Computed values

PET-MAD-S 1.6+D3(BJ) (machine-learned potential) gives ordered W0.5Mo0.5S2 (C2/m) a volume of 18 Å³ per atom.

DFT (PBE) gives Li3AgCl4 (R-3m) a volume of 19 Å³ per atom.

PET-MAD-S 1.6 (machine-learned potential) gives Hf3Sb (P63/mmc) a volume of 21 Å³ per atom.

DFT (PBEsol) predicts that ε-Cu3Sn (Pmmn) has a volume of 14 Å³ per atom. When it is measured, the volume is 14.05 Å³/atom (diffraction).

DFT (PBEsol) gives cubic GeTe (Fm-3m) a volume of 26 Å³ per atom. Measurements on it find a volume of 27.16 Å³/atom (diffraction).

DFT (PBE) gives ordered Zn0.5Cd0.5O (P-4m2) a volume of 14 Å³ per atom.

DFT (PBE) gives GeO8SiSn2 (Cmmm) a volume of 11 Å³ per atom.

MACE-MPA-0 (machine-learned potential) gives C4N4Ti3V2Zr3 (P2/m) a volume of 11 Å³ per atom.

PET-OMAD-S (machine-learned potential) gives cadmium telluride a volume of 34 Å³ per atom. As measured, it has a volume of 34.01 Å³/atom (diffraction).

rigid-ion Morse (force field) predicts that Ge2O8TiZr (Immm) has a volume of 11 Å³ per atom.

DFT (PBE) gives ordered NiGe0.5Si0.5 (P21/m) a volume of 13 Å³ per atom.

DFT (PBEsol) gives BiGe2SbSe5 (Cm) a volume of 26 Å³ per atom.

MEAM (force field) predicts that CrFe4 (C2/m) has a volume of 12 Å³ per atom.

SevenNet-l3i5 (machine-learned potential) predicts that ZrSnSi2O8 (Cm) has a volume of 23 Å³ per atom.

PET-OMat-S (machine-learned potential) gives PbZrO3 (P4mm) a volume of 15 Å³ per atom. In the lab, PbZrO3 (Pbam) shows a volume of 14.27 Å³/atom (100 K, diffraction).

PET-OMAD-S (machine-learned potential) gives AlB8GaLu2 (Amm2) a volume of 10 Å³ per atom.

DFT (PBEsol) predicts that AlBPSb (I212121) has a volume of 19 Å³ per atom.

DFT-LDA predicts that cobalt monoboride (Pnma) has a volume of 7 Å³ per atom. Experimentally, it has a volume of 7.86 Å³/atom (diffraction).

DFT (PBE) predicts that potassium phosphide (P63/mmc) has a volume of 36 Å³ per atom.

PET-OMat-S (machine-learned potential) gives GeSi5 (P3m1) a volume of 21 Å³ per atom.

MACE-MPA-0 (machine-learned potential) predicts that AlB2N4Sc (P3m1) has a volume of 9 Å³ per atom.

DFT-LDA predicts that CdSr (Pm-3m) has a volume of 30 Å³ per atom. As measured, CdSr (Pm-3m) has a volume of 32.07 Å³/atom (diffraction).

DFT (PBE) predicts that δ1-molybdenum mononitride has a volume of 10 Å³ per atom. In experiments on MoN (P63mc), the volume is 10.01 Å³/atom (diffraction).

MACE-MPA-0 (machine-learned potential) predicts that half-Heusler TiPtSn (F-43m) has a volume of 20 Å³ per atom. In the lab, it shows a volume of 19.48 Å³/atom (diffraction).